First-principles data

formula & space group & case & method & remark & result & expt. \\
\hline
tetragonal AgCuBr2 & P4/mmm & - & DFT (PBEsol) & doubtful: the cell and its end members may not have kept one structure & mixing enthalpy with respect to Fm-3m AgBr and Fm-3m CuBr 45.36 meV per atom & - \\
cubic Al3BN4 & P-43m & - & PET-MAD-S 1.6 (machine-learned potential) & - & average volume per atom 9.2 Å³ per atom & - \\
rock-salt magnesium sulfide & Fm-3m & - & DFT (r2SCAN) & - & average volume per atom 17.5 Å³ per atom & volume 17.61 Å³/atom (diffraction) \\
orthorhombic Cu3Pt & Pmmm & - & DFT (PBEsol) & - & dimensionless electron–phonon coupling λ_el-ph 0.120; electron MFP at 300 K 30.57 nm & - \\
rhombohedral GaBAs2 & R3m & -2.25% biaxial strain in the (0001) plane & PBE+D4 & - & strain energy 12.40 meV per atom; avg. in-plane stress (+ = tension) -4.918 GPa & - \\
white tin (tin) & - & at 2 GPa & DFT (r2SCAN) & - & ρ_0λ within the basal plane 8.105 10⁻¹⁶ Ω m²; ρλ figure of merit for c-axis transport 9.322 10⁻¹⁶ Ω m² & - \\
lithium fluoride (LiF) & - & at 15 GPa & PBE0 & - & calculated band gap 13.90 eV & LiF (Fm-3m) at ambient pressure: band gap 14.0 eV (approximate value) \\
PbSn2 & Fm-3m & - & DFT (PBE) & doubtful & ⟨v_F⟩ 7.269 10⁵ m/s & - \\